crystal, symmetry, case, theory, remark, result, expt.
hcp gold, -, -0.8% biaxial strain parallel to (11-20), EAM (force field), -, volume 17 Å³ per atom, unstrained Au (P63/mmc): volume 17.77 Å³/atom (diffraction)
germanium selenide, -, "freestanding sheet, fixed GeS cell", PBEsol, -, ionization potential 3.6 eV, -
Pb2CuTeO6, "I4/m, tetragonal", -, PBEsol, -, largest spin moment on one atom 0.587 μB, -
HfTi2NiSi4, Pm, at 20 GPa, PBEsol, -, density of states at the Fermi level 0.437 states/eV per atom, -
InVSe4, P2/m, +3% shear strain between [001] and [010], LDA, -, net moment 0.0 μB per atom, -
breithauptite (nickel antimonide), "P63/mmc, hexagonal", -, LDA, -, volume 17 Å³ per atom, volume 17.28 Å³/atom (diffraction)
lutetium tantalate, "I-4m2, tetragonal", -, PBEsol, -, calculated band gap 2.6 eV, -
ordered GeS0.5Se0.5, "R-3m, rhombohedral", pressure: 2 GPa, HSE06, "doubtful: the step to a band edge, which was taken from another method's bands, may not hold here", calculated band gap 0.0 eV, "GeS0.5Se0.5 (alloy, Pnma) at ambient pressure: band gap 1.38 eV (polarised absorption and photoreflectance)"
ordered W0.5Mo0.5N, "P3m1, trigonal", +2% biaxial strain parallel to (10-10), revPBE, -, "density of states within about 0.2 eV of the Fermi level 0.706 states/eV per atom; energy relative to the unstrained cell 13.09 meV/atom; mean in-plane stress, positive in tension 8.576 GPa", -
Cu7In3, "C2, monoclinic", +1% [010] uniaxial strain, PW91, -, density of states within about 0.2 eV of the Fermi level 0.268 states/eV per atom, -
PbGe3Se4, "Cm, monoclinic", -2% biaxial strain parallel to (010), HSE06, -, calculated smallest direct gap 0.459 eV, -
MoReS4, -, "freestanding sheet, biaxial strain ε∥ = -1.6%", PBE, -, mean distance to the nearest neighbour 2.393 Å; height between the outermost atoms 3.329 Å; shortest distance from Mo to its first shell of neighbours 2.407 Å; longest distance from Mo to its first shell of neighbours 2.455 Å, -
CoNiGe2Si2, "R-3m, rhombohedral", shear strain of +3.38% between the [1-100] and [0001] directions, PBEsol, -, density of states within about 0.2 eV of the Fermi level 0.208 states/eV per atom; energy relative to the unstrained cell 2.611 meV/atom; shear stress 1.852 GPa, -
WHfSe2Te2, "P-6m2, hexagonal", -, LDA, -, calculated band gap 0.0 eV, -
ordered ZrGe0.5Si0.5O4, "I-4, tetragonal", +1.2% [110] uniaxial strain, PBE, -, volume 10 Å³ per atom, -
B4N3Sb, "P-6m2, hexagonal", -, PBE+D3(BJ), -, density 3.427 g/cm³; mean distance to the nearest neighbour 1.722 Å; lattice constant a 2.983 Å; lattice constant c 13.02 Å; mean distance from the Sb site to its 3 nearest neighbours 1.722 Å, -
ordered HgS0.2Te0.8, "I4/mmm, tetragonal", fixed Pb5STe4 cell, AM05, -, density of states within about 0.2 eV of the Fermi level 0.644 states/eV per atom, -
Ti3Pt3Ni2, "Ibam, orthorhombic", -, PBE, -, energy of formation -0.8 eV per atom, -
H4MnO2Br2, "C2/m, monoclinic", +2% [010] uniaxial strain, PBEsol, not the ground state, net moment 0.6 μB per atom, -
MgSiN2, P3m1, -, r²SCAN, -, calculated band gap 2.1 eV, "MgSiN2 (wurtzite-type superstructure, orthorhombic, Pna21): band gap 5.6 eV (powder, X-ray absorption and emission spectroscopy)"
Cs2SnI6, Fm-3m, -1% biaxial strain in the (001) plane, PET-MAD-S 1.6+D3(BJ) (machine-learned potential), -, "energy relative to the unstrained cell 0.515 meV/atom; mean in-plane stress, positive in tension -0.187 GPa", -
ordered Hf1.5Ti0.5AlC, "P-3m1, trigonal", ordered P-3m1 structure with 0% unlike-atom pairs, PBE, -, density of states within about 0.4 eV of the Fermi level 0.352 states/eV per atom, -
Ca3Ag3P2As, "P-6, hexagonal", -, PET-OMat-S (machine-learned potential), -, shear modulus (Hill average) 38.19 GPa; Young's modulus (Hill average) 95.48 GPa; elastic constant C11 114.0 GPa; elastic constant C12 39.66 GPa; elastic constant C13 38.43 GPa; elastic constant C33 112.3 GPa, -
Mg3S2Se, "P3m1, trigonal", -, PBEsol, -, calculated smallest direct gap 2.615 eV, -
ordered W0.5Mo0.5SeTe, "Pm, monoclinic", -, TPSS, -, density of states within about 0.4 eV of the Fermi level 0.298 states/eV per atom, -
FeCoNi2, "Pmm2, orthorhombic", -0.5% [001] uniaxial strain, LDA, -, net moment 1.3 μB per atom, -
rhombohedral indium(III) oxide, -, +2.4% biaxial strain parallel to (0001), PBE, -, strain normal to the (0001) plane -2.292 %, -
Nb4CN3, "Cmmm, orthorhombic", -, MACE-MPA-0 (machine-learned potential), -, volume 11 Å³ per atom, -
rock-salt LiBr, Fm-3m, -, rSCAN, -, volume 21 Å³ per atom, volume 20.81 Å³/atom (diffraction)
ordered BaHf0.75Zr0.25S3, "P-1, triclinic", -3% [001] uniaxial strain, PBEsol, -, "hole mass (harmonic mean over directions) 0.344 m_e; energy relative to the unstrained cell 8.965 meV/atom; uniaxial stress, positive in tension -4.055 GPa", -
ordered NiGe0.125Si0.875, "Cm, monoclinic", +1.6% biaxial strain parallel to (001), PBEsol, -, "density of states within about 0.4 eV of the Fermi level 0.304 states/eV per atom; mean in-plane stress, positive in tension 3.059 GPa", -
Mg3Al4, C2/m, +1% biaxial strain in the (001) plane, r²SCAN, doubtful: it includes the strain energy of another functional's geometry, energy relative to the unstrained cell -0.961 meV/atom, -